At the LDA level, CuInBr4 (space group P3m1) shows a volume of 24 Å³ per atom.
According to GGA-PBEsol, low quartz (SiO$_{2}$) (+1.2% biaxial strain in the (0001) plane) has a frequency of the lowest Γ-point optical mode (negative values denote imaginary frequencies) of 113.3 cm⁻¹, a mean clamped-ion dielectric constant of 2.450, an orientationally averaged refractive index in the long-wavelength limit of 1.565 and a n$_{e}$ − n$_{o}$ of 0.006. When unstrained SiO2 (quartz, P3121) is measured, the refractive index is 1.544 (at 589 nm, birefringent) and the size of the birefringence is 0.009 (amethyst quartz). When unstrained SiO2 (α-quartz, P3121) is measured, the electronic permittivity is 2.4.
At the LDA level, Pb2SiGe3 (space group Cm) (+1.2% uniaxial strain along [001]) shows a volume of 26 Å³ per atom.
According to GGA-PBE, monoclinic ZnGeO$_{3}$ (space group No. 12) has a bulk modulus B$_{0}$ of 140 GPa.
According to MACE-MPA-0+D3(BJ) (machine-learned potential), SrSnBr4 (space group P4/nmm) has a volume of 32 Å³ per atom.
According to GGA-PBE, orthorhombic Ti-Ni-Sn compound Ti$_{2}$NiSn (space group No. 40) has a mass density of 6.825 g/cm3, a nearest-neighbor distance averaged over all atoms of 2.605 Å, a lattice parameter a of 4.551 Å, a lattice constant b of 9.954 Å, a c-axis length of 5.868 Å and an average of the 12 shortest interatomic distances from the Ti site of 2.883 Å.
At the GGA-PBE level, D022 NbPd3 (space group I4/mmm) (on the lattice of NbAl3) shows a nearest-neighbor distance averaged over all atoms of 2.722 Å and an average of the 12 shortest interatomic distances from the Pd site of 2.835 Å.
At the GGA-PBEsol level, monoclinic Y$_{2}$Sc$_{2}$GaN$_{5}$ (yttrium scandium gallium nitride) (space group No. 8) (on the lattice of Y2Sc2InN5) shows a nearest-neighbor distance averaged over all atoms of 2.173 Å and an average of the 6 shortest interatomic distances from the Ga site of 2.361 Å.
According to PET-OMat-S+D3(BJ) (machine-learned potential), trigonal Cd$_{4}$Se$_{3}$Te (space group No. 156) (+3% uniaxial strain along [0001], other dimensions held) (remark: without LO-TO splitting) has a highest-frequency Γ mode without LO–TO splitting of 185 cm⁻¹.
At the rev-vdW-DF2 level, orthorhombic Si$_{4}$C$_{3}$Ge (space group No. 25) shows an average DOS within approximately ±0.2 eV of the Fermi level of 0.114 states/eV per atom.
According to GGA-PBEsol, rhombohedral Ba$_{3}$RuMn$_{2}$O$_{9}$ (barium ruthenium manganese oxide) (space group No. 160) has an average DOS within approximately ±0.4 eV of the Fermi level of 0.301 states/eV per atom, a spin polarisation near the Fermi level of -64.15 % and a highest spin moment of any atom of 2.245 μB.
At the r²SCAN level, hexagonal BaVS$_{3}$ (barium vanadium sulfide) (space group No. 194) (on the lattice of BaZrS3) shows a magnetization M of 0.2 μ_B/atom.
At the GGA-PBEsol level, orthorhombic CoNi$_{2}$Si$_{6}$ (cobalt nickel silicide) (space group No. 71) shows a lattice parameter a of 3.782 Å, a lattice constant b of 5.332 Å, a c-axis length of 11.34 Å, a mass density of 5.007 g/cm3 and a nearest-neighbor distance averaged over all atoms of 2.301 Å.
According to GGA-PBE, thortveitite-type In2Ge2O7 (space group C2/m) (at 10 GPa) has a lattice parameter a of 6.663 Å, a lattice constant b of 8.621 Å, a c-axis length of 4.902 Å, a mass density of 5.853 g/cm3, a nearest-neighbor distance averaged over all atoms of 1.811 Å and a smallest first-neighbour distance of indium of 2.103 Å. In experiments on In2Ge2O7 (C2/m), a = 6.647, b = 8.773, c = 4.918 Å (300 K, X-ray diffraction, on the paper's own axes).
According to LDA, pyrophanite (TiMnO$_{3}$) (remark: not the ground state) has a magnetization M of 1.0 μ_B/atom.
According to PET-OMat-S (machine-learned potential), tetragonal Mo$_{2}$Nb$_{2}$CN$_{3}$ (space group No. 139) (at 10 GPa) has a volume of 10 Å³ per atom.
According to PBE+D3, a two-dimensional structure of BiSbTe$_{3}$ (+6% biaxial strain in its plane) has a calculated minimum direct band gap of 0.782 eV.
At the LDA level, monoclinic MoTiSe$_{3}$Te (space group No. 11) shows an average DOS within approximately ±0.4 eV of the Fermi level of 0.360 states/eV per atom.
At the LDA level, a two-dimensional structure of CuI (copper iodide) shows an ionisation energy of 4.8 eV.
At the GGA-PBEsol level, Fe5CoPtNi (space group P4/mmm) shows a lattice parameter a of 3.596 Å, a c-axis length of 7.246 Å, a mass density of 10.49 g/cm3, a nearest-neighbor distance averaged over all atoms of 2.486 Å, a smallest first-neighbour distance of platinum of 2.542 Å and a longest Pt–neighbour distance in the first coordination sphere of 2.640 Å.
At the PBE0 level, rhombohedral Sb$_{2}$Se$_{2}$Te (space group No. 160) (+1.5% biaxial strain in the (0001) plane) (remark: doubtful: the step to a band edge, which was taken from another method's bands, may not hold here) shows a calculated minimum direct band gap of 0.568 eV.
At the MACE-MPA-0+D3(BJ) (machine-learned potential) level, trigonal InGaSeTe (space group No. 164) shows a bulk modulus B$_{0}$ of 22 GPa.
At the GGA-PBEsol level, trigonal Ge$_{3}$Si (space group No. 156) (-0.75% biaxial strain in the (0001) plane) (remark: doubtful: the gap is so narrow that the bands may be crossed or inverted) shows a calculated minimum direct band gap of 0.136 eV.
According to r²SCAN, rhombohedral MgMn$_{8}$O$_{13}$ (magnesium manganese oxide) (space group No. 148) has a magnetization M of 1.5 μ_B/atom.
At the PET-OMat-S (machine-learned potential) level, trigonal BNbC$_{2}$ (space group No. 156) shows a volume of 10 Å³ per atom.
According to GGA-PBEsol, tetragonal VCoNiSi$_{6}$ (vanadium cobalt nickel silicide) (space group No. 107) has an E$_{f}$ of -0.4 eV per atom.
According to GGA-PBEsol, orthorhombic SnGe$_{3}$O$_{8}$ (space group No. 65) (-3% uniaxial strain along [001]) has a directional harmonic mean hole mass ⟨1/m$_{h}$*⟩⁻¹ of 1.428 mₑ.
According to r²SCAN, tetragonal HfZr$_{2}$TiO$_{8}$ (hafnium zirconium titanium oxide) (space group No. 121) (-2% biaxial strain in the (110) plane) has a calculated minimum direct band gap of 3.982 eV.
According to r²SCAN, B2 TmMg has an average DOS within approximately ±0.2 eV of the Fermi level of 4.060 states/eV per atom, a mean Fermi velocity ⟨v$_{F}$⟩ of 1.002 10⁵ m/s, a spin polarisation near the Fermi level of -79.63 % and a highest spin moment of any atom of 1.479 μB.
According to PET-OMat-S (machine-learned potential), monoclinic In$_{3}$Ga$_{4}$AlAs$_{8}$ (indium gallium aluminum arsenide) (space group No. 6) has an E$_{f}$ of -0.3 eV per atom.
According to LDA, rhombohedral Ga$_{5}$P$_{3}$As$_{2}$ (space group No. 160) has a directional harmonic mean hole mass ⟨1/m$_{h}$*⟩⁻¹ of 0.116 mₑ.
At the PW91 level, tetragonal CrN (chromium nitride) (space group No. 139) (-2.4% uniaxial strain along [110]) shows a magnetization M of 0.0 μ_B/atom.